[r2SCAN+rVV10] HfTiC2 in #166: average volume per atom = 11.3 Å³/atom
[r2SCAN+U] Ca8HgZnFe6Si16O48 in #5: average volume per atom = 11.4 Å³/atom
[DFT (r2SCAN)] Tl3F5 in #62: average volume per atom = 17.5 Å³/atom
[r2SCAN+rVV10] In4SnBi4 in #87: average volume per atom = 28.7 Å³/atom
[DFT (r2SCAN)] ScCu6Si2 in #123: average volume per atom = 13.2 Å³/atom
[DFT (r2SCAN)] Tb3Al in #221: average volume per atom = 27.0 Å³/atom
[DFT (r2SCAN)] Ca2RhSi2 in #12: average volume per atom = 20.6 Å³/atom
[r2SCAN+rVV10] Sc5As2Se in Pnma: average volume per atom = 19.4 Å³/atom
[r2SCAN+rVV10] double perovskite Sr2CaTeO6: average volume per atom = 13.8 Å³/atom; vs observed: volume 13.91 Å³/atom (diffraction)
[r2SCAN+rVV10] Pd2TlTe in #57: average volume per atom = 21.2 Å³/atom
[hybrid DFT (HSE06)] Sr3In2(AsO4)4 in #14: average volume per atom = 14.3 Å³/atom
[DFT (r2SCAN)] ζ-Fe2N-type W2C: average volume per atom = 12.4 Å³/atom
[DFT (r2SCAN)] SrAlSiH in #156: average volume per atom = 19.1 Å³/atom
[DFT (r2SCAN)] Ti12Ga8N3S in R32, no spin: average volume per atom = 13.9 Å³/atom
[r2SCAN+rVV10] ScCdSn in #65: average volume per atom = 21.8 Å³/atom
[DFT (r2SCAN)] Zr4FeCo in #97: average volume per atom = 18.8 Å³/atom
[DFT (r2SCAN)] Ti2NbO5 in #12: average volume per atom = 11.3 Å³/atom
[r2SCAN+rVV10] hexagonal NiTe: average volume per atom = 18.0 Å³/atom; vs observed: volume 18.45 Å³/atom (diffraction)
[DFT (r2SCAN)] Y5Se2 in #15: average volume per atom = 28.0 Å³/atom
[r2SCAN+rVV10] BiWSbO6 in #5: average volume per atom = 13.6 Å³/atom
[DFT (r2SCAN)] Ta2NbC3 in #194: average volume per atom = 11.1 Å³/atom
[DFT (r2SCAN)] HfTiRe in #74: average volume per atom = 17.6 Å³/atom
[optB86b-vdW] YPSe4 in #2: average volume per atom = 26.6 Å³/atom
[r2SCAN+rVV10] Ba5SrO6 in #12: average volume per atom = 20.3 Å³/atom
[r2SCAN+rVV10] Ti2V2C3 in #12: average volume per atom = 10.7 Å³/atom
[hybrid DFT (HSE06)] LaSb3S6 in #11: average volume per atom = 26.7 Å³/atom
[r2SCAN+U] CaZnGeO4 in Pnma: average volume per atom = 12.9 Å³/atom
[DFT (r2SCAN)] bcc Cr: average volume per atom = 13.0 Å³/atom; vs observed: volume 11.99 Å³/atom (diffraction)
[DFT (r2SCAN)] TiRh8 in #139: average volume per atom = 13.9 Å³/atom
[r2SCAN+rVV10] BaEr2Te4 in Pnma: average volume per atom = 34.7 Å³/atom; vs observed: volume 34.43 Å³/atom (diffraction)
[DFT (r2SCAN)] L11 PdPt: average volume per atom = 15.1 Å³/atom
[DFT (r2SCAN)] DyAg7Al5 in #44: average volume per atom = 17.4 Å³/atom